Simulation summary

| Crystal | Symmetry | Method | Remark | Result | experiment |
|---|---|---|---|---|---|
| Fe3Se4 | C2/m, No. 12 | r²SCAN | - | maximum local moment m_max 3.27 μB; μ_0M_s 0.00 T; magnitude of the spin polarization at the Fermi level 0.00 %; lowest energy among non-FM spin configurations, referenced to FM -162 meV per magnetic atom | ordered moment 2.27 μB (monoclinic Cr3S4 type, powder, for Fe, 4.2 K, neutron diffraction), saturation magnetisation 0.101 T (monoclinic, NiAs type with ordered vacancies, single crystal, 90 K, torque) |
| CrO2 | Pbcn, No. 60 | r2SCAN+U | - | maximum local moment m_max 1.97 μB; μ_0M_s 0.83 T; magnitude of the spin polarization at the Fermi level 100 %; lowest energy among non-FM spin configurations, referenced to FM 72.9 meV per magnetic atom | CrO2 (rutile, P42/mnm): saturation magnetisation 0.647 T (293 K) |
| IrMn2O6 | P-421m, No. 113 | r2SCAN+U | - | maximum local moment m_max 2.61 μB; μ_0M_s 0.00 T; magnitude of the spin polarization at the Fermi level 0.00 %; lowest energy among non-FM spin configurations, referenced to FM -6 meV per magnetic atom | - |
| Co2Zr6C5N | Pmmm, No. 47 | GGA-PBEsol | - | maximum local moment m_max 0.97 μB; μ_0M_s 0.00 T; magnitude of the spin polarization at the Fermi level 0.00 %; lowest energy among non-FM spin configurations, referenced to FM -17 meV per magnetic atom | - |
| Pd2Ni | I4/mmm, No. 139 | r²SCAN | - | maximum local moment m_max 1.08 μB; μ_0M_s 0.46 T; magnitude of the spin polarization at the Fermi level 73 %; lowest energy among non-FM spin configurations, referenced to FM 27 meV per magnetic atom | - |
| MoTiLiS4 | Imma, No. 74 | r²SCAN | - | maximum local moment m_max 1.75 μB; μ_0M_s 0.00 T; lowest energy among non-FM spin configurations, referenced to FM -102 meV per magnetic atom | - |
| TiCa3O4 | P-1, No. 2 | r2SCAN+U | the magnetic order is undecided | maximum local moment m_max 1.31 μB; μ_0M_s 0.08 T; lowest energy among non-FM spin configurations, referenced to FM -24 meV per magnetic atom | - |
| SnCoY2O6 | P21/m, No. 11 | r2SCAN+U+rVV10 | - | maximum local moment m_max 2.54 μB; μ_0M_s 0.00 T; lowest energy among non-FM spin configurations, referenced to FM -48 meV per magnetic atom | - |